Simulation summary

DFT-r2SCAN gives Y3Co2Ge7 (space group Cmmm) a mean atomic volume of 18.1 Å³ per atom.
When GaP0.5As0.5 (alloy, F-43m) is measured, the thermal conductivity is 0.14 W/(cm K) (polycrystal, 273 K, Te-, Se- or Si-doped, n = 2-4e18 cm-3). DFT-r2SCAN gives CuPt-ordered Ga<sub>2</sub>AsP a lattice thermal conductivity along the a axis at 300 K from the Boltzmann transport equation with r2SCAN of 43.44 W/mK, a κ<sub>ph</sub>(300 K) parallel to b from the Peierls–Boltzmann equation at the r²SCAN level of 43.44 W/mK, a phonon thermal conductivity along the c axis at 300 K from r2SCAN Boltzmann transport calculations of 39.32 W/mK, a phonon MFP at 50% of cumulative κ<sub>L</sub> at 300 K from the Boltzmann transport equation with r2SCAN of 343.2 nm, a direction-averaged phonon thermal conductivity of the isotopically pure crystal at 300 K from the Boltzmann transport equation with r2SCAN of 43.27 W/mK and a fractional four-phonon contribution to the inverse lifetime of heat-carrying phonons at 300 K from Boltzmann transport theory at the r2SCAN level of 8.0 %.
DFT-r2SCAN gives MgCdSeS (space group Pna2<sub>1</sub>) a shear modulus of elasticity of 17 GPa and a Young's modulus of 47 GPa.
r²SCAN+U predicts that Mg<sub>2</sub>V<sub>4</sub>O<sub>9</sub> (space group P-1) has a mean atomic volume of 10.0 Å³ per atom.
DFT-PBEsol gives Sc<sub>6</sub>As<sub>5</sub>Te (space group C2/m) a shear modulus of elasticity of 57 GPa and a Young's modulus of 141 GPa.
When LiTaO3 (R3c) is measured, the smallest direct gap is 4.9 eV (298 K), the band gap is 4.7 eV and the density is 7.465 g/cm³ (congruent, 48.5% Li/(Li+Ta), bulk). DFT-HSE06 gives LiNbO3-type lithium tantalate a computed minimum direct band gap of 5.44 eV, a computed band gap with SOC of 5.30 eV, a density ρ of 7.46 g/cm^3 and a decomposition energy (negative if stable) of -38 meV atom⁻¹.
DFT-r2SCAN predicts that CrAl<sub>7</sub> (space group Cmmm) has a shear modulus of elasticity of 56 GPa and a Young's modulus of 141 GPa.
G0W0 from r²SCAN gives CaGa2Al2 (space group I4/mmm) a Fermi-level band narrowing in r2SCAN-based single-shot GW of -3 %, an occupied quasiparticle bandwidth from one-shot GW on r2SCAN of 10.86 eV and a Z(E<sub>F</sub>) from r2SCAN-based G0W0 of 0.734.
DFT-r2SCAN predicts that LuMoO<sub>4</sub> (space group C2/c) has a density ρ of 7.91 g/cm^3, a decomposition energy (negative if stable) of 12 meV atom⁻¹ and a cohesive energy E<sub>c</sub> of 6.44 eV atom⁻¹.
phonons at Γ and the response to a field (r²SCAN) gives CuMg<sub>2</sub>GaSe<sub>4</sub> (space group I-4) (temperature: 600, bands: hse06, carriers: electrons, doping: 19) a static dielectric constant used in AMSET of 8.4 and an effective polar optical phonon energy of 36 meV.
r²SCAN+DMFT at 600 K with a fixed double counting, paramagnetic, with an assumed rate for phonons gives Dy<sub>3</sub>MgMn<sub>4</sub>Si<sub>4</sub> (space group P4mm) an electrical resistivity at 600 K from dynamical mean-field theory of 232 μΩ cm and a thermopower at 600 K from DMFT of 1.4 uV/K.
DFT-r2SCAN predicts that TaW<sub>7</sub> (space group P4/mmm) has a density ρ of 18.90 g/cm^3, a decomposition energy (negative if stable) of 2 meV atom⁻¹, a cohesive energy E<sub>c</sub> of 8.02 eV atom⁻¹ and a Fermi-level density of states of 0.31 per eV per atom.
DFT-r2SCAN predicts that Sc<sub>7</sub>Cu<sub>2</sub>Te<sub>2</sub> (space group Imm2) has a mean atomic volume of 22.1 Å³ per atom.
As measured, Gd4O4Se3 (C2/m) has a band gap of 1.46 eV (powder, diffuse reflectance). DFT-HSE06 predicts that Gd<sub>4</sub>O<sub>4</sub>Se<sub>3</sub> (space group Cm) has a computed minimum direct band gap of 1.71 eV.
r²SCAN+rVV10, with independent particles gives Y<sub>3</sub>Mg<sub>2</sub>Zn<sub>9</sub> (space group Immm) a k (film, λ = 365 nm) of 2.57 and a film RI at 365 nm of 1.96.
DFT-r2SCAN gives antiperovskite Mn<sub>3</sub>IrN a formation energy per atom of -0.51 eV atom⁻¹.
DFT-HSE06 gives AgInTeS (space group I2<sub>1</sub>2<sub>1</sub>2<sub>1</sub>) a computed minimum direct band gap of 1.16 eV, a computed band gap with SOC of 1.01 eV, a density ρ of 5.44 g/cm^3 and a decomposition energy (negative if stable) of 32 meV atom⁻¹.
r²SCAN+DMFT at 600 K with no U on the anions and a fixed double counting, paramagnetic, from the conductivity under 0.5 eV gives CuNi<sub>3</sub>O<sub>6</sub> (space group P-1) (double counting: fixed, bands: r2scan, kelvin: 600, wavelength: 5000) a DMFT plasma energy from the partial conductivity sum rule with a cutoff of 0.5 eV of 2.49 eV.
phonons at Γ and the response to a field (r²SCAN+rVV10) gives Tl2HfTe3 (space group P21/m) (temperature: 600, bands: hse06, carriers: holes, doping: 19) a static dielectric constant used in AMSET of 28.1 and an effective polar optical phonon energy of 14 meV.
r²SCAN+U predicts that K<sub>10</sub>Co<sub>4</sub>O<sub>9</sub> (space group P1) has a magnetic moment per atom of 0.00 μB per atom.
In the lab, GaS (P63/mmc) shows a smallest direct gap of 2.92 eV (modulated reflectance at room temperature). r²SCAN+rVV10 predicts that β-GaS (space group P63/mmc) has a computed minimum direct band gap of 2.18 eV.
DFT-r2SCAN predicts that Ti<sub>7</sub>Al<sub>6</sub> (space group I4/mmm) has a formation energy per atom of -0.41 eV atom⁻¹.
r²SCAN+rVV10 predicts that Ti<sub>2</sub>NbO<sub>6</sub> (space group P-31m) has a magnetic moment per atom of 0.11 μB per atom.
DFT-HSE06 predicts that BaLaCuS<sub>3</sub> (space group Pnma) has a mean atomic volume of 23.7 Å³ per atom.